According to PET-OMat-S (machine-learned potential), AuNa (Fd-3m) (on the lattice of NaIn) has a minimum optical phonon frequency ω_min at the Γ point (imaginary modes negative) of -33.80 cm-1.
At the PBEsol level, Ge3Si3N8 (Pm) shows an atomic volume of 11.5 Å^3/atom.
According to PW91, BaPI (Cc) (+0.8% biaxial strain in the (010) plane) has an energy difference ΔE with respect to the unstrained lattice of 0.652 meV/atom and a mean in-plane stress σ_∥ (positive = tensile) of 0.348 GPa.
At the PBE+D3(BJ) level, SrRb4Se2F2 (P4/mmm) shows an atomic volume of 41.2 Å^3/atom.
According to PBEsol, NbVC2 (P-6m2) has an atomic volume of 10.1 Å^3/atom.
According to r²SCAN, LaYLu2O6 (Pm) (-1% uniaxial strain along [100]) (remark: doubtful) has a directionally averaged hole effective mass (harmonic mean) of 1.207 m₀.
At the PBEsol level, Zr2SrBaO6 (P4/mmm) shows a ΔH_f of -3.37 eV/atom.
According to AM05, CsLiCrO4 (F-43m) has a ν_H of 0.401, a polycrystalline longitudinal sound velocity of 3.775 km/s, a polycrystalline transverse sound velocity of 1.534 km/s and an elastic-constant Debye temperature T_D of 193.1 K.
According to PBEsol, a free-standing 2D crystal of GeSb2STe3 (+0.8% uniaxial strain along a shortest lattice vector) has an energy difference ΔE with respect to the unstrained lattice of 0.289 meV/atom and a σ_2D (uniaxial, tensile positive) of 0.726 N/m.
According to optB88-vdW, 3C-SiC has a bulk modulus of 211 GPa. As measured, SiC (F-43m) has a bulk modulus of 225 GPa (zinc blende (3C, beta), quoted earlier experiment).
At the RPBE+D3 level, ordered CuTe0.5Se0.5 (P-6m2) (-3% biaxial strain in the (0001) plane, other dimensions held) shows a mean density of states in a window of roughly ±0.2 eV centred on E_F of 0.553 states/eV per atom, an energy difference ΔE with respect to the unstrained lattice of 22.16 meV/atom and a mean in-plane stress σ_∥ (positive = tensile) of -6.147 GPa.
According to PBEsol, β-tridymite SiO2 (P63/mmc) (+3% shear strain between [1-100] and [11-20]) has an avg. NN distance r_NN of 1.609 Å, a shortest O–X distance (X in the first shell) of 1.606 Å and a d_max from O to its first coordination shell of 1.614 Å.
According to PBE0@PBE, PbSnCl4 (R-3m) (-3.6% biaxial strain in the (11-20) plane) has a theoretical minimum direct band gap of 4.720 eV.
At the LDA level, MoTiGe (R3m) (remark: doubtful: it includes the strain energy of another functional's geometry) shows a ΔH_f of 0.05 eV/atom.
At the PBE level, CdSc (Pm-3m) (on the lattice of ScAg) shows a bulk modulus of 99 GPa.
At the SCAN level, GaCuPCl (I2_12_12_1) shows a theoretical band gap E_g of 0.96 eV.
At the PBEsol level, CuK2F4 (I4/mmm) (remark: not the ground state) shows a net magnetic moment μ of 0.00 μB/atom.
According to PBE, Ge9Sn (R3m) has an elastic constant C44 of 35.21 GPa, a ν_H of 0.220, an estimated Vickers hardness (empirical correlation) of 5.725 GPa, a polycrystalline longitudinal sound velocity of 4.566 km/s, a polycrystalline transverse sound velocity of 2.736 km/s and an elastic-constant Debye temperature T_D of 306.9 K.
According to LDA, zinc-blende VN (F-43m) (remark: doubtful) has a ΔH_f of -1.18 eV/atom. In experiments on VN (cubic, Fm-3m), the formation enthalpy is -217.1 kJ/mol (298 K).
At the PET-OMAD-S (machine-learned potential) level, GeO2 (C2/c) (-0.5% biaxial strain in the (001) plane) shows an atomic volume of 15.7 Å^3/atom. As measured, unstrained GeO2 (P42/mnm) has a volume of 9.20 Å³/atom (diffraction).
According to LDA, Al4AgNi2Ir (P4/mmm) has an atomic volume of 12.9 Å^3/atom.
According to HSE06, Pb2Se2VO8Cl (P21) (at 2 GPa) has a theoretical minimum direct band gap of 2.361 eV.
At the LDA level, wurtzite GaN shows an elastic constant C33 of 404.2 GPa, an elastic constant C44 of 93.47 GPa, a ν_H of 0.267, an estimated Vickers hardness (empirical correlation) of 16.58 GPa, a polycrystalline longitudinal sound velocity of 7.447 km/s and a polycrystalline transverse sound velocity of 4.201 km/s. Experiment gives GaN (P63mc) a C33 of 398 GPa (wurtzite), a C44 of 101 GPa (wurtzite), a Poisson's ratio of 0.23 (wurtzite), a microindentation hardness of 10.2 GPa (wurtzite), a longitudinal speed of sound of 7.799 km/s (single crystal, average of measured single-crystal elastic constants) and a transverse speed of sound of 4.44 km/s (from the single-crystal elastic constants).
According to PBE, InGaSb2 (Cm) has an atomic volume of 33.6 Å^3/atom.